With r2SCAN linear response, Monte Carlo, we obtain for La3DyFe4O12 (Pm) a Néel temperature by linear response of 641 K.
Calculations on Rb₂Ba₄Si₂O₉ (I4/m) with r2SCAN meta-GGA yield a calculated band gap of 3.38 eV.
With r2SCAN meta-GGA, we obtain for TaIrGe (Pnma) a calculated band gap of 0.00 eV. When TaIrGe (cubic half-Heusler (LiAlSi-type), F-43m) is measured, the band gap is 1.64 eV (ceramic, 300 K, UV-vis diffuse reflectance).
Calculations on ordered TlHg₀.₅Zn₀.₅F₃ (R3̄) (gap: HSE06, wavelength: 589, thickness: 500) with r2SCAN with independent particles and HSE06's gap, at long wavelengths yield a long-wave refractive index by independent particles of 1.82 and a long-wave birefringence by independent particles of 0.003.
Calculations on Ba₂Bi₃F₁₃ (P1) with DFT (PBE) yield a density of 6.32 g/cm³, an energy above competing phases of 40 meV/atom and a cohesive energy of 4.36 eV/atom.
Calculations on LuPb3 (I4/mmm) with r2SCAN meta-GGA yield a volume of 28.2 Å³ per atom.
Calculations on ScMn3Fe3P4 (P-6m2) with r2SCAN meta-GGA yield a formation energy of -0.67 eV per atom.
Calculations on Li2ZnSiSe4 (Pc) with r2SCAN+rVV10 yield a formation energy of -0.97 eV per atom.
With r2SCAN+rVV10, we obtain for TlSn2IrS6 (R-3) a density of 5.32 g/cm³, an energy above competing phases of -42 meV/atom and a cohesive energy of 4.11 eV/atom.
With r2SCAN+U+rVV10, we obtain for CdCl2-type NiCl₂ (R3̄m) a magnetic moment of 0.00 μB per atom.
Calculations on NaAlF4 (Cmcm) with r2SCAN0 yield a magnetic moment of 0.00 μB per atom.
With r2SCAN meta-GGA, we obtain for RbAg₃S₂ (P3̄m1) a volume of 29.0 Å³ per atom. In the lab, RbAg3S2 (C2/m) shows a volume of 23.08 Å³/atom (diffraction).
Calculations on BeAlB2 (P3m1) with r2SCAN meta-GGA yield a density of 2.54 g/cm³, a cohesive energy of 4.90 eV/atom and a states at Fermi level of 0.171 per eV per atom.
With r2SCAN+rVV10, we obtain for U3CuSb5 (P63/mcm) a largest atomic moment of 2.42 μB, a magnetisation of 0.12 T, a size of the spin polarisation at Fermi level of 13 % and a lead of parallel spins over the best other order of -7 meV per magnetic atom.
Calculations on ordered Hg₀.₅Cd₀.₂₅Zn₀.₂₅Te (I4̄2m) with r2SCAN+rVV10 yield a volume of 32.9 Å³ per atom.
With r2SCAN+rVV10, we obtain for Cs2PuO2Cl4 (C2/m) (remark: the magnetic order is undecided) a magnetic moment of 0.22 μB per atom.
With r2SCAN meta-GGA, we obtain for YHfSn (Pnma) a magnetic moment of 0.42 μB per atom.
Calculations on Zr₂RhZn (Fm3̄m) with a learned potential, on a structure that the potential relaxed and DFT didn't yield a volume by a learned potential, on a structure that it relaxed and DFT didn't of 17.92 Å³ per atom, a formation energy by a learned potential, on a structure that it relaxed and DFT didn't of -0.460 eV per atom and an energy above rivals by a learned potential, on a structure that it relaxed and DFT didn't of 106 meV per atom.
Calculations on CoV₂S₄ (C2/m) with r2SCAN meta-GGA yield a density of 4.24 g/cm³, an energy above competing phases of 30 meV/atom, a cohesive energy of 4.72 eV/atom and a states at Fermi level of 0.06 per eV per atom.
Calculations on ZrMnFe₄ (F4̄3m) with r2SCAN meta-GGA yield a density of 7.42 g/cm³, an energy above competing phases of 4 meV/atom, a cohesive energy of 4.71 eV/atom and a states at Fermi level of 0.87 per eV per atom.
With r2SCAN+rVV10, we obtain for Au₂ThF₆ (Ibam) a magnetic moment of 0.00 μB per atom.
Calculations on K₃Fe₄S₈ (C2) with r2SCAN meta-GGA yield a largest atomic moment of 3.12 μB, a magnetisation of 0.00 T, a size of the spin polarisation at Fermi level of 0.0 % and a lead of parallel spins over the best other order of -431 meV per magnetic atom.
With r2SCAN+rVV10, we obtain for LiNb₂O₅(OH) (Pmn2₁) a magnetic moment of 0.00 μB per atom.
With r2SCAN+rVV10, we obtain for Ca₃PI₃ (Pm3̄m) a density of 3.81 g/cm³, an energy above competing phases of 120 meV/atom and a cohesive energy of 3.72 eV/atom.